{"formula": "intermetallic Sc3IrGa2Al3", "case": "(10-10) slab, ~12 Å thick, indexed on the ordered crystal's axes, outermost Ga replaced by Sn", "xc": "DFT-PBEsol", "work function Φ [eV]": 3.73}
{"formula": "antiperovskite Ti3AlC", "case": "substitutional Ga on the Ti site, 1 out of 24", "xc": "PET-OMat-S (machine-learned potential)", "energy of substitution [eV]": 2.13}
{"formula": "Hf2VCN2", "sg": "P3m1", "case": "(11-20) slab, t_film = 7.9 Å", "xc": "DFT-PBEsol", "γ_surf [J/m^2]": 3.03}
{"formula": "Ba2FeTaO6", "sg": "P4/mmm", "case": "neutral O interstitial, 30-atom cell, from the pure elements", "xc": "DFT-HSE06", "remark": "not the ground state; doubtful: it includes the strain energy of another functional's geometry", "formation energy [eV]": 1.87}
{"formula": "Fe3GeTe2", "sg": "P63/mmc", "xc": "r2SCAN+D3(BJ)", "net spin moment [Bohr magnetons per atom]": 1.17, "observed": "saturation moment per atom 0.7391 μB (2 K, vibrating-sample magnetometry)"}
{"formula": "Co4PdSe8", "sg": "I-4m2", "case": "Fe substituting for Co, 1 in 8", "xc": "DFT-HSE06", "total spin magnetic moment of the cell [μ_B]": 2.964, "largest local spin magnetic moment μ_spin [μ_B]": 2.908}
{"formula": "intermetallic Hf3NbV8", "sg": "Cm", "case": "neutral H interstitial defect, 36-atom cell, μi = μi(pure element)", "xc": "DFT (LDA)", "remark": "doubtful: it includes the strain energy of another functional's geometry", "formation energy [eV]": -1.32}
{"formula": "In2Ga4Te5Se", "case": "sheet", "xc": "DFT-HSE06", "remark": "doubtful", "electron affinity (EA) [eV]": 3.38}
{"formula": "CdSnP2 chalcopyrite", "case": "substitutional Bi on the P site, 1 out of 16", "xc": "MS1", "remark": "doubtful: it includes the strain energy of another functional's geometry", "energy of substitution [eV]": 0.83}
{"formula": "Fr2ScInCl6 (francium scandium indium chloride)", "sg": "Fm-3m", "case": "neutral native Sc interstitial, 30-site supercell", "xc": "SCAN+rVV10", "computed widest band gap in the vicinity of the Fermi level [eV]": 1.527, "computed energy of the lowest unoccupied state relative to the highest occupied state [eV]": 0.000}
{"formula": "Tl5Cl3Br2", "sg": "C2/m", "case": "substitutional O on the Cl site (6-fold site), O doping level: 11.1%", "xc": "WC", "remark": "doubtful: the moment doesn't fit the electron count, so bands are partly filled on this k-mesh", "computed widest band gap in the vicinity of the Fermi level [eV]": 1.773, "computed energy of the lowest unoccupied state relative to the highest occupied state [eV]": 0.000}
{"formula": "Na2CdBr2Cl2", "sg": "Cmmm", "xc": "WC", "computed band gap [eV]": 3.12}
{"formula": "LuOBiS2", "sg": "P4/nmm", "xc": "r2SCAN+D3(BJ)", "cell parameter a [Å]": 3.854, "lattice parameter c [Å]": 13.98, "ρ [g/cc]": 7.424, "average nearest-neighbour interatomic distance [Å]": 2.446, "mean interatomic distance between lutetium and its 4 nearest neighbouring atoms [Å]": 2.212}
{"formula": "Zr2TaSnSe8 (zirconium tantalum tin selenide)", "case": "2D sheet", "xc": "DFT-r2SCAN", "work function Φ [eV]": 5.49}
{"formula": "In4Ga2PAs5", "sg": "Pm", "case": "neutral In antisite on the Ga site (site 1 of 2), 24-site supercell", "xc": "DFT-r2SCAN", "computed widest band gap in the vicinity of the Fermi level [eV]": 0.408, "computed energy of the lowest unoccupied state relative to the highest occupied state [eV]": 0.408}
{"formula": "intermetallic ScCuGa2", "sg": "Cmcm", "case": "substitutional Au on the Cu site, 1 out of 8", "xc": "DFT-HSE06", "density of states within about 0.4 eV of the Fermi energy [states/eV per atom]": 0.304}